As measured, unstrained Se (P3221) has a smallest direct gap of 1.95 eV (at an unstated temperature). With optB88-vdW, we obtain for t-Se (+2% uniaxial strain along [0001], other dimensions held) a calculated minimum direct band gap of 0.454 eV.
Experiment gives WSSe (alloy, P63/mmc) an optical gap of 1.77 eV (1 layer, micro-photoluminescence peak). Calculations on 2H-WSSe with HSE06 yield a calculated minimum direct band gap of 2.232 eV.
In experiments on CdF2 (Fm-3m) at ambient pressure, the smallest direct gap is 8.4 eV. With HSE06@PBE, we obtain for fluorite CdF2 (at 3 GPa) a calculated minimum direct band gap of 5.674 eV.
Measurements on SiC (3C, F-43m) at ambient pressure find a smallest direct gap of 6.0 eV (298 K). Calculations on 3C-SiC (space group F-43m, No. 216) (at 10 GPa) with B3PW91 yield a calculated minimum direct band gap of 6.416 eV.
With HSE06@PBE, we obtain for MgIn2HfO6 (space group P-3m1, No. 164) a calculated minimum direct band gap of 2.981 eV.
Calculations on Li2VNbO6 (space group R3) (on the lattice of Li2TaNbO6) with PBEsol yield a calculated minimum direct band gap of 2.666 eV.
With PBE, we obtain for LaScTa2O8 (space group Cm, No. 8) (+1.5% uniaxial strain along [001], other dimensions held) a calculated minimum direct band gap of 3.851 eV.
Calculations on a nanosheet of GeSb2Se2Te2 with PW91 yield a calculated minimum direct band gap of 0.526 eV.
Calculations on GeSc2Se2Te2 (space group I-4m2, No. 119) (-3.6% biaxial strain in the (001) plane, other dimensions held) with PBE (remark: doubtful: the gap is so narrow that the bands may be crossed or inverted) yield a calculated minimum direct band gap of 0.344 eV.
Calculations on CdZn3Se3Te (space group Cm) (-1.2% uniaxial strain along [010]) with HSE06@PBE yield a calculated minimum direct band gap of 1.144 eV.
With HSE06, we obtain for K3AgCr2O8 (space group P-3m1) a calculated minimum direct band gap of 3.669 eV.
Experiment gives Ta2O5 (Amm2) a band gap of 4.0 eV (powder, diffuse reflectance). With SCAN, we obtain for Ta2O5 (space group Pmm2) a calculated minimum direct band gap of 3.124 eV.
With HSE03, we obtain for Sr4Ti3O10 (space group I4/mmm, No. 139) a calculated minimum direct band gap of 3.386 eV.
With PBE, we obtain for TiAs2S6 (space group Fdd2) (on the lattice of TiP2S6) a calculated minimum direct band gap of 1.239 eV.
Calculations on ZnGeO2 (space group C2/m, No. 12) (at 6 GPa) with optB88-vdW yield a calculated minimum direct band gap of 1.552 eV.
With PBE0@PBE, we obtain for Sn2S3Se (space group P21/m, No. 11) (-0.75% biaxial strain in the (001) plane) a calculated minimum direct band gap of 2.322 eV.
With PBEsol, we obtain for Cs2CdS2O6 (space group R-3m, No. 166) (at 6 GPa) a calculated minimum direct band gap of 3.869 eV.
In experiments on In0.75Ga0.25P (P63mc), the band gap is 1.6 eV (nanostructure, 10 K, photoluminescence assigned to band-to-band emission). Calculations on In3GaP4 (space group Cm) with r2SCAN yield a calculated minimum direct band gap of 1.016 eV.
With HSE06@PBE, we obtain for Ca4PSbO (space group I4mm, No. 107) (on the lattice of Ca4AsSbO) a calculated minimum direct band gap of 2.210 eV.
With LDA, we obtain for 1T-HfS2 (space group P-3m1) (-0.5% biaxial strain in the (0001) plane) a calculated minimum direct band gap of 1.527 eV.
With HSE06@PBE, we obtain for Sn2Ge2Se3Te (space group Pm, No. 6) (+1.12% shear strain between [010] and [001]) (remark: doubtful: the k-points may have missed a band edge, or a crossing of bands) a calculated minimum direct band gap of 1.122 eV.
With HSE06, we obtain for NaYF4 (space group R-3m, No. 166) (+1% uniaxial strain along [0001]) a calculated minimum direct band gap of 8.821 eV.
Calculations on Li3NbS4 (space group P-43m) with r2SCAN yield a calculated minimum direct band gap of 3.409 eV.
Measurements on GaPO4 (P3121) find a band gap of 7.1 eV. Calculations on alpha-GaPO4 (space group P3121, No. 152) with PBE+D3(BJ) yield a calculated minimum direct band gap of 4.423 eV.